Simulation summary

crystal  space group  experiment  method  volume [A^3/atom]
CaFeSi2O6 hedenbergite  -  volume 11.25 Å³/atom (diffraction)  rVV10  11.4
YbCl2  Pbca  volume 25.61 Å³/atom (diffraction)  vdW-DF3-opt2  24.4
barium manganese fluoride  Cmc2_1, No. 36  volume 15.93 Å³/atom (245 K, diffraction)  r2SCAN+D3  15.7
sodium ferrite  Pna2_1, No. 33  volume 13.60 Å³/atom (diffraction)  MS2  13.4
Cs2Ag2TiS4  P4_2/mcm, No. 132  volume 27.35 Å³/atom (153 K, diffraction)  SCAN  27.7
YSi2  P6/mmm  volume 17.53 Å³/atom (diffraction)  PET-OMat (a learned potential that was trained on PBE), at its own relaxed structure and not DFT's  19.1
AlB2-type yttrium diboride  P6/mmm, No. 191  volume 12.12 Å³/atom (diffraction)  PBEsol  11.8
SiS2-type beryllium bromide  -  volume 26.77 Å³/atom (diffraction)  HSE06+D3  25.9
beta-NbPt3  -  volume 15.35 Å³/atom (diffraction)  revPBE  16.1
ZrPd  Cmcm, No. 63  -  r2SCAN  19.0
L12 Pd3Sn  Pm-3m, No. 221  volume 15.71 Å³/atom (diffraction)  revPBE+D3  15.5
hexagonal rhenium diboride  P6_3/mmc, No. 194  volume 9.08 Å³/atom (diffraction)  rVV10  9.3
cubic SrF2  Fm-3m  volume 15.54 Å³/atom (diffraction)  rVV10  16.5
NaAlGe  P4/nmm  volume 21.46 Å³/atom (diffraction)  B3LYP  21.9
Cs2W3O9(TeO3)  P6_3, No. 173  volume 16.03 Å³/atom (296 K, diffraction)  PBE0  16.5
GaCl3  C2/m  volume 29.31 Å³/atom (diffraction)  HSE06  36.4